Calculated properties

At the HSE06@PBE level, Ge3Si3N8 in Pm shows a calculated band gap of 4.85 eV. At the PBE+D3(BJ) level, KLiHI in P4mm (under biaxial strain of +3% in the (100) plane, other dimensions fixed) (remark: doubtful) shows a hole mass (harmonic mean over directions) of 0.644 m_e. At the PET-OMAD-S (machine-learned potential) level, ZrVSi in P4/nmm (shear strain of +3% between the [001] and [100] directions) shows an energy relative to the unstrained cell of 3.967 meV/atom and a shear stress of 2.697 GPa. At the r2SCAN level, Cs2CuCrO4 in Cmc21 shows a magnetic moment of 0.12 μB/atom. At the PBEsol level, GaIn3O6 in Pm (+2% axial strain in the [100] direction) shows an energy relative to the unstrained cell of 2.264 meV/atom and a uniaxial stress, positive in tension of 3.062 GPa. According to PBEsol, W2MoSi6 in C222 (under biaxial strain of +2% in the (001) plane) has a lattice constant a of 4.671 Å, a lattice constant b of 8.100 Å, a lattice constant c of 6.517 Å, a density of 8.515 g/cm³, a mean distance to the nearest neighbour of 2.548 Å and a shortest distance from W to its first shell of neighbours of 2.565 Å. According to LDA, Li2AgBi in Pm-3m has a volume of 17.8 Å³/atom. As measured, Li2AgBi (F-43m) has a volume of 19.10 Å³/atom (diffraction). At the PET-OMat-S (machine-learned potential) level, HfSnO4 in Cmmm (under biaxial strain of +0.5% in the (001) plane) shows a volume of 12.8 Å³/atom. At the PBE level, PdRu3Ge2Si2 in Pm (same cell size and shape as PdNi3Ge2Si2) shows a density of states within about 0.2 eV of the Fermi level of 0.640 states/eV per atom. At the PBEsol level, MoGeSi in P4/mmm shows a formation energy of -0.40 eV/atom. At the PET-OMAD-S (machine-learned potential) level, Pb3SnSeTe3 in P4/mmm (+1% uniaxial strain along [110]) shows an energy relative to the unstrained cell of 1.074 meV/atom and a uniaxial stress, positive in tension of 1.068 GPa. At the PBE level, Fe2RhCoAl4 in P4/mmm shows a formation energy of -0.56 eV/atom. According to PBE, YLuO3 in R32 (remark: doubtful) has a hole mass (harmonic mean over directions) of 2.003 m_e. According to PBEsol, RbCdBr3 in P63mc has an energy relative to the Pm-3m structure of -26.64 meV/atom. According to PBE+D3(BJ), CdZn3O4 in P4mm has a volume of 12.2 Å³/atom. According to rigid-ion Morse (force field), ZrO2 in Pca21 (under biaxial strain of -0.5% in the (001) plane) has a volume of 11.3 Å³/atom. In the lab, unstrained ZrO2 (Pca21) shows a volume of 11.28 Å³/atom (diffraction).